Simulation summary

Compound & Space group & Case & experiment & Theory & Remark & Result \\
\hline
CsCl-type PdIn & - & - & - & PBE+D3 & - & longitudinal speed of sound 4.09 km/s; transverse speed of sound 1.82 km/s; Debye temperature 230 K \\
As1 Nb2 Rb3 Se11 & Cc, monoclinic & - & - & vdW-DF2 & - & computed band gap 1.09 eV \\
cubic perovskite RbCaF$_3$ & - & - & shear modulus 27.28 GPa (perovskite, 298 K, Hill average of measured single-crystal constants, ultrasonic pulse), Poisson's ratio 0.27 (perovskite, 298 K, Hill average of measured single-crystal constants, ultrasonic pulse) & PBE+D3 & - & isotropic shear modulus 27.6 GPa; isotropic Young's modulus 70.0 GPa; isotropic Poisson's ratio 0.268; elastic constant C11 108 GPa; elastic constant C12 21.1 GPa; elastic constant C13 21.1 GPa \\
Cu3SbSe3 & Pnma & on the r2SCAN structure & band gap 0.95 eV (powder, 295 K, optical absorption edge) & PBEsol-1/2 & - & computed band gap 1.55 eV \\
α-MoSi2 & I4/mmm & - & shear modulus 162.9 GPa (tetragonal, 298 K, sample density 5.966 g/cm3, about 95% dense), Young's modulus 440 GPa (at room temperature), Poisson's ratio 0.15 (single crystal, ultrasonic pulse echo at room temperature), C11 410 GPa (C11b, single crystal, 0 K values), C12 104.2 GPa, C13 83.8 GPa & revTPSS & - & isotropic shear modulus 195 GPa; isotropic Young's modulus 454 GPa; isotropic Poisson's ratio 0.164; elastic constant C11 421 GPa; elastic constant C12 130 GPa; elastic constant C13 98.0 GPa \\
monoclinic WO2 & P21/c & - & a = 5.575, b = 4.9, c = 5.663 Å (polycrystal, powder X-ray diffraction, on the paper's own axes) & revPBE & - & lattice constant a 5.640 Å; lattice constant b 4.959 Å; lattice constant c 5.732 Å; cell angle β 120.84 degrees \\
Ir1 S2 & Pnma, orthorhombic & - & volume 16.54 Å³/atom (diffraction) & PET-OMat (a learned potential that was trained on PBE), at its own relaxed structure and not DFT's & - & volume 17.1 Å³/atom \\
B2 Co3 Y1 & P6/mmm, hexagonal & - & - & vdW-DF-cx & - & formation energy -0.55 eV/atom \\
O18 Se5 Sr2 V3 & Pnma, orthorhombic & - & volume 14.57 Å³/atom (293 K, diffraction) & RPBE & it relaxed far from the starting structure & volume 16.6 Å³/atom \\
tetragonal LaOCl & P4/nmm, tetragonal & - & - & optB88-vdW & - & computed band gap 3.99 eV \\
TbIG (Tb$_3$Fe$_5$O$_{12}$) & - & - & - & revTPSS & - & formation energy -2.18 eV/atom \\
γ′-Fe4N & Pm-3m & - & a = 3.795 Å & DFT (r2SCAN) & - & lattice constant a 3.791 Å \\